According to DFT (PBE), the (11-20) surface of GeSi3 (space group R3m) (7.8 Å film, hydrogen-capped) has a CBM depth below vacuum of 3.5 eV. At the DFT (r2SCAN) level, a thin (110)-oriented layer of NiPtCoMn (film thickness ~8 Å, plane indexed on the ordered lattice, Cu replacing the outermost Mn atoms) shows an E_vac − E_F of 4.9 eV. At the MACE-MPA-0 (machine-learned potential) level, RuTiZrSr₃O₉ (space group No. 156) shows a Debye temperature derived from elastic moduli of 520.0 K. At the LAK level, wurtzite MgS (space group P63mc) shows a calculated largest energy gap near the Fermi level of 4.582 eV and a calculated E_gap (HOMO-LUMO) of 4.582 eV. According to WC, HfSc3N4 (space group Pm-3m) (remark: doubtful) has a DOS near E_F (about ±0.4 eV) of 0.147 states/eV per atom. At the DFT (PBEsol) level, Al₅PAs₄ (space group No. 44) shows a lowest zone-center optical phonon frequency (negative if imaginary) of 74.31 cm^-1. At the MACE-MPA-0 (machine-learned potential) level, GaAl2 (space group C2/c) shows a volume of 17 Å³ per atom. According to revPBE, a (001)-oriented NiCoSi₂ surface (space group No. 4) (8.8 Å thick layer) has a DOS near E_F (about ±0.2 eV) of 0.490 states/eV per atom. At the DFT (r2SCAN) level, NiTi₃Si₄ (space group No. 6) shows a unit-cell edge length a of 4.919 Å, a crystal density of 4.640 g/cm^3, a mean NN distance of 2.419 Å, an angle between the a and c axes of the conventional cell of 100.9 ° and a Ti–neighbour distance averaged over the 8 closest atoms of 2.648 Å. At the DFT (PBEsol) level, iron incorporated on the manganese sublattice (Fe_Mn) in full-Heusler GaMnCo₂ (1 in every 8 substituted) shows a DOS near E_F (about ±0.4 eV) of 0.581 states/eV per atom, a spin polarisation of the electronic states near the Fermi level of 57.38 %, a total magnetic moment per cell of 33.58 μB and a maximum local spin moment of 2.646 μB. At the DFT (r2SCAN) level, a neutral As vacancy (site 4 of 5) in In2Al3As5 (space group Cm) (30-atom cell) (remark: doubtful) shows a total magnetic moment per cell of 0.111 μB and a maximum local spin moment of 0.017 μB. At the PBE+D3(BJ) level, PtTiSe₂Te₂ (space group No. 156) shows a unit-cell edge length a of 3.777 Å and a unit-cell edge length c of 22.16 Å. At the DFT (PBE) level, bismuth incorporated on the silicon sublattice (Bi_Si) in Cr3Si-type Ta₃Si (dopant: Bi, 25%) shows a unit-cell edge length a of 5.197 Å, an average bond length at the dopant site (12 nearest neighbors) of 3.015 Å and a relative change in volume per atom of 4.399 %. According to DFT (PBE), a neutral boron-on-phosphorus antisite defect (B_P) in InB₂P₂As (space group No. 119) (cell size N_atoms = 30) has a DOS near E_F (about ±0.4 eV) of 0.101 states/eV per atom. At the DFT (PBE) level, a (110)-oriented zinc-blende ZnSe surface (10.0 Å thick layer) shows a CBM depth below vacuum of 3.6 eV. As measured, it has an electron affinity of 4.12 eV ((110) face, photoemission ionisation energy minus band gap). At the DFT (PBEsol) level, a (112̄0)-oriented SnInAg surface (space group No. 156) (6.7 Å thick layer) (remark: doubtful) shows a DOS near E_F (about ±0.2 eV) of 0.337 states/eV per atom. According to DFT (PBEsol), a (101̄1)-oriented TiO₂ surface (space group No. 180) (3.9 Å thick layer) has a surface energy γ of 0.5 J/m². In the lab, TiO2 (rutile, P42/mnm) shows a mean surface energy of 2.2 J/m² (surface enthalpy). According to DFT (PBEsol), a (100)-oriented InSc₄N₅ surface (space group No. 12) (18.4 Å thick layer) has a surface energy γ of 3.3 J/m². At the DFT (PBEsol) level, a neutral In vacancy (site 2 of 6) in In6P5Sb (space group P1) (36-atom cell) shows a mean outward relaxation of the nearest neighbours around the defect of -0.455 Å and a largest host-atom relaxation distance of 0.696 Å. According to r2SCAN+rVV10, a (001)-oriented orthorhombic RuZrP surface (3.6 Å thick layer) has a DOS near E_F (about ±0.2 eV) of 0.574 states/eV per atom. According to DFT (r2SCAN), Ge substituting for Sb (next to 1 B and 3 Ga) in GaBSb2 (space group R3m) (12.5% Ge) has a unit-cell edge length a of 3.946 Å, an average bond length at the dopant site (4 nearest neighbors) of 2.321 Å and a relative change in volume per atom of -3.946 %. At the PET-OMat-S (machine-learned potential) level, SnHgTi₂ (space group No. 47) shows a volume of 19 Å³ per atom. At the DFT (LDA) level, a neutral vacant scandium site (Va_Sc) in Al₂InScO₆ (space group No. 146) (40-atom cell, μ_i = μ_i(pure element)) (remark: doubtful: it includes the strain energy of another functional's geometry) shows a formation energy of 13.7 eV. At the LAK level, a thin (112̄0)-oriented layer of AlBAs₂ (approximately 9 Å thick, {110} in cubic notation, with phosphorus replacing the outermost arsenic) shows a calculated VBM–CBM gap of 0.8 eV.